We ran PBEsol+U on ordered Mg0.5Zn0.5VO3 (Amm2, orthorhombic) (120° spin-spiral state) and found that its maximum atom-resolved spin moment is 0.741 Bohr magnetons and its E − E(FM start) is 0.244 meV per V atom.
When CsMg4SbAs2 (P4/mmm, tetragonal) (-1% isotropic strain within the (100) plane) is calculated with rSCAN, the calculated E_gap is 1.33 eV.
When Zr4PdNi (I422, tetragonal) is calculated with PET-OMat-S (machine-learned potential) (remark: without LO-TO splitting), the ω_max(Γ) is 226 cm⁻¹.
When MnRu5 (Amm2, orthorhombic) is calculated with PBEsol, the average volume per atom is 12.9 Å^3/atom.
When CaLaCo4As4 (P4/mmm) is calculated with r2SCAN, the isotropic aggregate VS is 2.729 km/s and the Debye temperature ΘD from the average sound velocity is 353.2 K.
When C6H4N2O4 (P21/c, monoclinic) is calculated with r²SCAN+D3(BJ), the average volume per atom is 10.0 Å^3/atom. Experiment gives it a volume of 10.42 Å³/atom (diffraction).
We ran HSE06 on ordered K0.5Rb0.5CdCoCl6 (C2, monoclinic) and found that its calculated Eg^dir is 3.521 eV.
We ran r2SCAN on Mn4GaZn (Cmmm, orthorhombic) (in the Mn4GaAl lattice) and found that its calculated E_gap is 0.00 eV.